Q: What does PET-OMAD-S (machine-learned potential) give for trigonal RbCdYBr6 [P312]?
A: The elastic constant C44 is 4.91 GPa, the Voigt-Reuss-Hill Poisson ratio ν_VRH is 0.336, the longitudinal acoustic velocity (polycrystalline average) is 2.066 km s⁻¹, the polycrystalline transverse sound velocity is 1.026 km s⁻¹ and the Debye temperature from elastic wave velocities is 102.9 K.

Q: What does SCAN+rVV10 give for tetragonal PbS2 [I4/mcm] (+3.6% uniaxial strain along [100])?
A: The atomic volume is 23.6 Å^3/atom.

Task: estimate the HSE06 hybrid DFT result for hexagonal Ca2Zn2Sb2O [P6_3/mmc].
Answer: calculated lowest direct band-gap energy E_dir 1.881 eV

Task: estimate the DFT (PBEsol) result for tetragonal LaNi2P2 [I4/mmm].
Answer: atomic volume 14.9 Å^3/atom
In the lab, LaNi2P2 (I4/mmm) shows a volume of 15.47 Å³/atom (diffraction).

Task: estimate the DFT (PBEsol) result for orthorhombic Au3Cu2 [Immm] (remark: without LO-TO splitting).
Answer: ω_max(Γ) 198 cm⁻¹

Q: What does DFT (PBEsol) give for monoclinic ordered Ti2P0.5As0.5Bi [P2/m]?
A: The wavenumber of the lowest-lying optical phonon at the Brillouin zone centre (negative if imaginary) is 60.35 cm⁻¹.

Q: What does DFT-LDA give for orthorhombic Cs2Na2TiTe4 [C222]?
A: The hole conductivity effective mass (directional harmonic mean) is 0.925 m_e.

Q: What does r2SCAN meta-GGA give for cubic ScMnRhPt [F-43m]?
A: The a is 6.319 Å, the calculated density is 10.47 g/cc and the mean NN distance is 2.736 Å.

Task: estimate the r2SCAN meta-GGA result for rhombohedral ordered Sn0.25Ge0.75 [R3m] (+0.5% biaxial strain in the (0001) plane).
Answer: atomic volume 26.1 Å^3/atom

Q: What does DFT (PBEsol) give for monoclinic NaTlIn2Cl4 [P2/m]?
A: The calculated lowest direct band-gap energy E_dir is 1.352 eV.

Q: What does DFT-LDA give for KLiAgVTe4 [I-4]?
A: The atomic volume is 29.6 Å^3/atom.

Q: What does r2SCAN meta-GGA give for rhombohedral MgCdPd3Si [R3m]?
A: The wavenumber of the lowest-lying optical phonon at the Brillouin zone centre (negative if imaginary) is -43.77 cm⁻¹.

Q: What does DFT-LDA give for ε-TiO?
A: The atomic volume is 9.8 Å^3/atom.
When TiO (Fm-3m) is measured, the volume is 9.11 Å³/atom (diffraction).

Q: What does r2SCAN+D3(BJ) give for rhombohedral TiF [R-3m] (remark: doubtful: the average over energy may be far from the value at the Fermi level itself, and can even change the other way)?
A: The density of states within about 0.2 eV of the Fermi energy is 0.326 states/eV per atom and the mean Fermi speed is 1.579 10⁵ m/s.

Q: What does DFT (PBEsol) give for monoclinic Li2GaRhO4 [P2/m]?
A: The polycrystalline transverse sound velocity is 3.441 km s⁻¹ and the Debye temperature from elastic wave velocities is 547.0 K.

Q: What does MACE-MPA-0 (machine-learned potential) give for trigonal Sn3Ge8Pb [P3m1] (-2.25% biaxial strain in the (11-20) plane) (remark: without LO-TO splitting)?
A: The ω_max(Γ) is 240 cm⁻¹.

Q: What does r2SCAN+SOC give for cubic Mg6In2N [Fm-3m]?
A: The formation energy per atom is -0.31 eV atom⁻¹.

Task: estimate the DFT (PBEsol) result for In2Te5 [I4/m] (-4.5% biaxial strain in the (001) plane, other dimensions held).
Answer: E_strained − E_unstrained 26.84 meV/atom and average in-plane stress (tensile positive) -3.506 GPa

Task: estimate the DFT (PBEsol) result for VRu2Zn [P4/mmm] (-1% uniaxial strain along [110]).
Answer: density of states within about 0.2 eV of the Fermi energy 0.675 states/eV per atom, mean Fermi speed 3.556 10⁵ m/s, E_strained − E_unstrained 1.174 meV/atom and uniaxial stress σ (positive in tension) -2.902 GPa

Task: estimate the HSE12 result for cubic ScIr2Ga [Fm-3m] (remark: without LO-TO splitting).
Answer: ω_max(Γ) 306 cm⁻¹

Task: estimate the rSCAN result for tetragonal YTiPt [P4/nmm].
Answer: density of states within about 0.2 eV of the Fermi energy 1.022 states/eV per atom

Q: What does MS-PBEl give for Ta2GaC MAX phase (+2.4% biaxial strain in the (0001) plane)?
A: The atomic volume is 14.5 Å^3/atom.

Q: What does HSE06 hybrid DFT give for ZnGa2Te2Se2 [C2]?
A: The average bond length from Ga to its 4 closest atoms is 2.532 Å.

Q: What does vdW-DF2 give for orthorhombic BeCd2S2Se [Imm2]?
A: The polycrystalline transverse sound velocity is 2.224 km s⁻¹ and the Debye temperature from elastic wave velocities is 256.0 K.

Task: estimate the DFT (PBEsol) result for orthorhombic SrMnRuAs2 [F222] (remark: not the ground state).
Answer: calculated density 6.945 g/cc, mean NN distance 2.575 Å, a 5.613 Å, lattice constant b 5.622 Å, cell parameter along the c axis 11.93 Å and average of the 4 shortest interatomic distances from the Ru site 2.410 Å

Q: What does r2SCAN+D3(BJ) give for CdI2-type ZrTe2 (+2% uniaxial strain along [11-20])?
A: The average lateral strain is -0.434 %.

Q: What does HSE06 hybrid DFT give for hexagonal SrPdP [P6_3/mmc]?
A: The atomic volume is 22.0 Å^3/atom.

Task: estimate the DFT (PBEsol) result for orthorhombic ZrHf2CN2 [Imm2].
Answer: longitudinal acoustic velocity (polycrystalline average) 6.679 km s⁻¹, polycrystalline transverse sound velocity 3.998 km s⁻¹ and Debye temperature from elastic wave velocities 577.9 K

Task: estimate the DFT (PBEsol) result for trigonal ordered TaW0.5Mo0.5C2 [P3m1].
Answer: density of states within about 0.2 eV of the Fermi energy 0.630 states/eV per atom, GH 190.9 GPa, Young's modulus (Voigt–Reuss–Hill average) 483.4 GPa, elastic constant C11 543.5 GPa, elastic constant C12 222.3 GPa and elastic constant C13 204.3 GPa

Task: estimate the r2SCAN meta-GGA result for monoclinic SrPd2Sn [C2/m].
Answer: atomic volume 24.0 Å^3/atom

Task: estimate the DFT (PBEsol) result for Sn2TiO4 [P42/mbc].
Answer: wavenumber of the lowest-lying optical phonon at the Brillouin zone centre (negative if imaginary) 24.68 cm⁻¹

Q: What does PET-OMAD-S (machine-learned potential) give for rhombohedral K4ZnSb2 [R-3m]?
A: The wavenumber of the lowest-lying optical phonon at the Brillouin zone centre (negative if imaginary) is 20.24 cm⁻¹, the lattice thermal conductivity (κxx + κyy + κzz)/3 at room temperature is 0.672 W/m-K, the lattice contribution to the thermal conductivity normal to the c axis at room temperature is 0.717 W/m-K, the c-axis lattice thermal conductivity at room temperature is 0.583 W/m-K and the isotopically pure lattice thermal conductivity κ_pure at room temperature, averaged over x, y and z is 0.673 W/m-K.